ordered In0.5Ga0.5Se (space group P4/mmm), +1.5% isotropic strain within the (001) plane; SCAN; volume 23.1 Å³ per atom
TiSiO4 (space group F-43m), initial symmetry I-4; PBE+U; volume 21.4 Å³ per atom
cubic perovskite BaTiO3, +1.6% isotropic strain within the (001) plane; revPBE; volume 13.5 Å³ per atom [experiment: unstrained BaTiO3 (Pm-3m): volume = 13.61 Å³/atom (diffraction)]
TiYAl2O6 (space group P-3m1); SevenNet-0 (machine-learned potential); volume 11.0 Å³ per atom
K4PCl (space group P-6m2); DFT-PBEsol; volume 30.2 Å³ per atom
Ti2MoAl5 (space group Pmm2); DFT-PBEsol; volume 15.3 Å³ per atom
YNbO4 (space group P-4m2); SCAN; volume 11.6 Å³ per atom [experiment: YNbO4 (C2/c): volume = 12.22 Å³/atom (diffraction)]
ordered Sn0.5Si0.5 (space group Pmma); GFN1-xTB (tight binding); volume 27.2 Å³ per atom
ordered MoSe1.5Te0.5 (space group P3m1), -0.5% isotropic strain within the (0001) plane; PBE+D3(BJ); volume 20.6 Å³ per atom
Nb2Mo2S7Se (space group P3m1); PBE+D3(BJ); volume 18.2 Å³ per atom
CsI (space group Fm-3m); DFT-PBE; volume 60.7 Å³ per atom [experiment: CsI (Pm-3m): volume = 47.62 Å³/atom (diffraction)]
Co3In2Te2 (space group R-3m), FM ordering; DFT-r2SCAN (remark: doubtful); volume 19.7 Å³ per atom
AgBiNb2O7 (space group I-4m2), 2.5 GPa; DFT-PBE; volume 14.8 Å³ per atom
δ′-NbN (space group P63/mmc), -3% isotropic strain within the (10-10) plane; SCAN; volume 10.2 Å³ per atom [experiment: unstrained NbN (P63/mmc): volume = 10.55 Å³/atom (diffraction)]
silver subfluoride (Ag2F) (space group P-3m1); PET-MAD-S 1.6 (machine-learned potential); volume 14.8 Å³ per atom [experiment: volume = 14.56 Å³/atom (diffraction)]
Sr2Fe2O5 (space group P4/mmm), FM ordering; DFT-PBE; volume 12.8 Å³ per atom [experiment: Sr2Fe2O5 (Ima2): volume = 13.57 Å³/atom (diffraction)]
SnPtS4 (space group P2/m), -1.5% isotropic strain within the (001) plane; MACE-MPA-0+D3(BJ) (machine-learned potential); volume 20.0 Å³ per atom
beta-Si3N4 (space group P63/m), +0.75% isotropic strain within the (0001) plane; DFT-PBE; volume 10.7 Å³ per atom [experiment: unstrained Si3N4 (P63/m): volume = 10.40 Å³/atom (295 K, diffraction)]
Z-phase NbCrN, -1.5% isotropic strain within the (001) plane; DFT-r2SCAN; volume 10.9 Å³ per atom [experiment: unstrained NbCrN (P4/nmm): volume = 11.36 Å³/atom (diffraction)]
AlSb, under uniaxial strain of -0.5% in the [111] direction; MACE-MPA-0 (machine-learned potential); volume 29.8 Å³ per atom [experiment: unstrained AlSb (F-43m): volume = 28.86 Å³/atom (diffraction)]
TaNb2CN2 (space group Immm); DFT-PBE; volume 10.9 Å³ per atom
AgCu2Sb (space group R-3m), 4.5 GPa; DFT-PBEsol; volume 15.5 Å³ per atom
CdNiTe2 (space group Cm); DFT-PBE; volume 29.5 Å³ per atom
ZrAgTeSe (space group R3m), 2 GPa; PET-OMAD-S (machine-learned potential); volume 22.2 Å³ per atom
Si2N2O (space group Cmc21), +2.4% biaxial strain in the (001) plane; PET-OMat-S (machine-learned potential); volume 12.6 Å³ per atom [experiment: unstrained Si2N2O (Cmc21): volume = 11.81 Å³/atom (diffraction)]
W3Ti2Si4 (space group C2/m); MACE-MPA-0 (machine-learned potential); volume 14.5 Å³ per atom
BiVO4 (space group P4/nbm), +1% isotropic strain within the (001) plane; DFT-PBEsol; volume 12.6 Å³ per atom [experiment: unstrained BiVO4 (Pbcn): volume = 13.44 Å³/atom (diffraction)]
NbMoS2Se2 (space group P-6m2), -1.5% isotropic strain within the (0001) plane; GFN1-xTB (tight binding) (remark: doubtful: it relaxed to a cell whose proportions differ from the given one's by over 8%); volume 17.1 Å³ per atom
ordered WSe1.25Te0.75 (space group P3m1); PET-OMat-S+D3(BJ) (machine-learned potential); volume 21.6 Å³ per atom
LaRh3 (space group R-3m); PET-OMat-S (machine-learned potential); volume 18.4 Å³ per atom [experiment: volume = 18.06 Å³/atom (diffraction)]
HgZn2Sn3P6 (space group P-4m2), +1% isotropic strain within the (110) plane; PET-MAD-S 1.6 (machine-learned potential); volume 23.8 Å³ per atom
ordered Si0.5Ge0.5 (space group Pmma), +0.5% isotropic strain within the (001) plane; DFT-PBE; volume 22.1 Å³ per atom